{"formula": "trigonal As2 Ge2 Te5", "sg": "P-3m1, trigonal", "case": "tin on the germanium site (Sn_Ge), 12.5% Sn doping", "xc": "r2SCAN+rVV10", "calculated maximum gap around the Fermi energy [eV]": 0.284, "calculated electronic gap between occupied and empty levels [eV]": 0.284}
{"formula": "tetragonal Mg4 Rb1 Sb3", "sg": "P4/mmm, tetragonal", "xc": "r2SCAN meta-GGA", "calculated maximum gap around the Fermi energy [eV]": 1.175, "calculated electronic gap between occupied and empty levels [eV]": 1.175}
{"formula": "hexagonal lead sulfide (PbS)", "sg": "P63/mmc, hexagonal", "case": "indium on the lead site (In_Pb), sublattice concentration 1/18", "experimental value": "undoped PbS (phase not stated): band gap = 0.41 eV (bulk crystal)", "xc": "HSE06 hybrid DFT", "calculated maximum gap around the Fermi energy [eV]": 0.531, "calculated electronic gap between occupied and empty levels [eV]": 0.000}
{"formula": "FeSi2", "sg": "Cmce", "case": "Sn substituting for Si (site 1 of 2), 1 in 16", "experimental value": "undoped FeSi2 (beta (orthorhombic), Cmce): band gap = 0.81 eV (single crystal, 4 K, optical transmission)", "xc": "HSE06 hybrid DFT", "calculated maximum gap around the Fermi energy [eV]": 1.360, "calculated electronic gap between occupied and empty levels [eV]": 1.360}
{"formula": "PdSiS2Se", "sg": "C2/m", "xc": "r2SCAN+rVV10", "calculated maximum gap around the Fermi energy [eV]": 1.260, "calculated electronic gap between occupied and empty levels [eV]": 1.260}
{"formula": "monoclinic Ga5 P3 Se3", "sg": "Pm, monoclinic", "case": "sulfur on the selenium site (S_Se) (2-fold site), sublattice concentration 1/9", "xc": "HSE06 hybrid DFT", "calculated maximum gap around the Fermi energy [eV]": 1.816, "calculated electronic gap between occupied and empty levels [eV]": 1.816}
{"formula": "orthorhombic Al1 Ga3 P3 Sb1", "sg": "Pmm2, orthorhombic", "xc": "r2SCAN+SOC", "calculated maximum gap around the Fermi energy [eV]": 0.918, "calculated electronic gap between occupied and empty levels [eV]": 0.918}
{"formula": "hexagonal lithium potassium sulfate (KLiSO4)", "sg": "P63, hexagonal", "case": "nitrogen on the oxygen site (N_O) (2-fold site), sublattice concentration 1/24", "xc": "vdW-DF-cx", "calculated maximum gap around the Fermi energy [eV]": 4.522, "calculated electronic gap between occupied and empty levels [eV]": 0.000}
{"formula": "trigonal Ga1 In1 P1 Sb1", "sg": "P3m1, trigonal", "case": "arsenic on the antimony site (As_Sb), sublattice concentration 1/9", "xc": "r2SCAN meta-GGA", "calculated maximum gap around the Fermi energy [eV]": 0.411, "calculated electronic gap between occupied and empty levels [eV]": 0.411}
{"formula": "orthorhombic ordered In0.4Ga0.6N", "sg": "Imm2, orthorhombic", "case": "lead on the gallium site (Pb_Ga) (site 2 of 2), sublattice concentration 1/9", "experimental value": "In0.4Ga0.6N (alloy, P63mc): band gap = 2.05 eV (film, optical transmission)", "xc": "HSE06 hybrid DFT", "calculated maximum gap around the Fermi energy [eV]": 0.958, "calculated electronic gap between occupied and empty levels [eV]": 0.000}
{"formula": "triclinic Al3 As2 In1 P2", "sg": "P1, triclinic", "case": "neutral aluminum vacancy (V_Al) (site 1 of 3), supercell of 32 atoms", "xc": "HSE06 hybrid DFT", "calculated maximum gap around the Fermi energy [eV]": 1.025, "calculated electronic gap between occupied and empty levels [eV]": 0.000}
{"formula": "Y2ScInN4", "sg": "C2/m", "case": "neutral Sc vacancy (site 1 of 2), 32-atom cell", "xc": "r2SCAN+D3(BJ)", "calculated maximum gap around the Fermi energy [eV]": 0.682, "calculated electronic gap between occupied and empty levels [eV]": 0.000}
{"formula": "beta-lutetium pyrosilicate", "case": "lanthanum on the lutetium site (La_Lu), sublattice concentration 1/6", "experimental value": "undoped Lu2Si2O7 (C2/m): optical gap = 7.15 eV (10 K, exciton peak in synchrotron VUV luminescence excitation)", "xc": "HSE06 hybrid DFT", "calculated maximum gap around the Fermi energy [eV]": 6.533, "calculated electronic gap between occupied and empty levels [eV]": 6.533}
{"formula": "chalcopyrite-type CuPN2", "case": "germanium on the nitrogen site (Ge_N), 5% Ge doping", "xc": "HISS", "remark": "doubtful", "calculated maximum gap around the Fermi energy [eV]": 1.137}
{"formula": "triclinic Al1 Br4", "sg": "P-1, triclinic", "xc": "r2SCAN+D3(BJ)", "calculated maximum gap around the Fermi energy [eV]": 2.506, "calculated electronic gap between occupied and empty levels [eV]": 2.506}
{"formula": "Mg3Cd2Zn2O7", "sg": "Cm", "xc": "HISS", "calculated maximum gap around the Fermi energy [eV]": 3.211, "calculated electronic gap between occupied and empty levels [eV]": 3.211}